{"formula": "Sr5Cr5O14", "sg": "R-3m", "xc": "r2SCAN+rVV10", "largest site-resolved magnetic moment [Bohr magnetons]": 2.23, "magnetisation μ_0M [T]": 0.00, "modulus of the electron spin polarization P(E_F) [%]": 88, "energy of the lowest non-ferromagnetic order relative to the ferromagnetic state [meV per magnetic atom]": -84}
{"formula": "Hf2Ti3Ga4", "sg": "P2_1/c, monoclinic", "xc": "r²SCAN", "largest site-resolved magnetic moment [Bohr magnetons]": 0.89, "magnetisation μ_0M [T]": 0.00, "modulus of the electron spin polarization P(E_F) [%]": 0.00, "energy of the lowest non-ferromagnetic order relative to the ferromagnetic state [meV per magnetic atom]": -6}
{"formula": "La3VO6", "sg": "Cmc2_1, orthorhombic", "xc": "r²SCAN", "remark": "the magnetic order is undecided", "largest site-resolved magnetic moment [Bohr magnetons]": 1.40, "magnetisation μ_0M [T]": 0.15, "energy of the lowest non-ferromagnetic order relative to the ferromagnetic state [meV per magnetic atom]": 0.0}
{"formula": "monoclinic Cr3Te4", "xc": "r²SCAN", "largest site-resolved magnetic moment [Bohr magnetons]": 3.57, "magnetisation μ_0M [T]": 0.66, "modulus of the electron spin polarization P(E_F) [%]": 99, "energy of the lowest non-ferromagnetic order relative to the ferromagnetic state [meV per magnetic atom]": 30, "experiment": "ordered moment = 2.68 μB (monoclinic, single crystal, for Cr, 3 K, field-dependent magnetization M(H)), saturation moment per atom = 0.986 μB (monoclinic)"}
{"formula": "iron mononitride", "sg": "F-43m, cubic", "xc": "r²SCAN", "largest site-resolved magnetic moment [Bohr magnetons]": 3.18, "magnetisation μ_0M [T]": 0.00, "energy of the lowest non-ferromagnetic order relative to the ferromagnetic state [meV per magnetic atom]": -275}
{"formula": "Li3FeAl2O6", "sg": "C2/m", "xc": "r²SCAN", "largest site-resolved magnetic moment [Bohr magnetons]": 3.91, "magnetisation μ_0M [T]": 0.00, "energy of the lowest non-ferromagnetic order relative to the ferromagnetic state [meV per magnetic atom]": -2}
{"formula": "manganese tungsten oxide", "sg": "P2/c, monoclinic", "xc": "r2SCAN+U+rVV10", "largest site-resolved magnetic moment [Bohr magnetons]": 4.16, "magnetisation μ_0M [T]": 0.00, "energy of the lowest non-ferromagnetic order relative to the ferromagnetic state [meV per magnetic atom]": -6, "experiment": "ordered moment = 4.42 μB (for Mn)"}
{"formula": "NiPt2Zn", "sg": "P4/mmm, tetragonal", "xc": "r²SCAN", "largest site-resolved magnetic moment [Bohr magnetons]": 0.90, "magnetisation μ_0M [T]": 0.26, "modulus of the electron spin polarization P(E_F) [%]": 38, "energy of the lowest non-ferromagnetic order relative to the ferromagnetic state [meV per magnetic atom]": 6}
{"formula": "Ce3TlO", "sg": "Pm-3m, cubic", "xc": "r2SCAN+rVV10", "remark": "the magnetic order is undecided", "largest site-resolved magnetic moment [Bohr magnetons]": 0.89, "magnetisation μ_0M [T]": 0.00, "modulus of the electron spin polarization P(E_F) [%]": 0.00, "energy of the lowest non-ferromagnetic order relative to the ferromagnetic state [meV per magnetic atom]": -17}
{"formula": "NiAu3", "sg": "P4/mmm, tetragonal", "xc": "r²SCAN", "largest site-resolved magnetic moment [Bohr magnetons]": 0.60, "magnetisation μ_0M [T]": 0.00, "modulus of the electron spin polarization P(E_F) [%]": 0.00, "energy of the lowest non-ferromagnetic order relative to the ferromagnetic state [meV per magnetic atom]": -21}
{"formula": "Ba16Co15SbO48", "sg": "P-1, triclinic", "xc": "r2SCAN+U", "remark": "the magnetic order is undecided", "largest site-resolved magnetic moment [Bohr magnetons]": 1.32, "magnetisation μ_0M [T]": 0.02, "energy of the lowest non-ferromagnetic order relative to the ferromagnetic state [meV per magnetic atom]": -4}
{"formula": "KGdCuO3", "sg": "C2/m, monoclinic", "xc": "r2SCAN+U+rVV10", "largest site-resolved magnetic moment [Bohr magnetons]": 6.86, "magnetisation μ_0M [T]": 0.00, "energy of the lowest non-ferromagnetic order relative to the ferromagnetic state [meV per magnetic atom]": -81}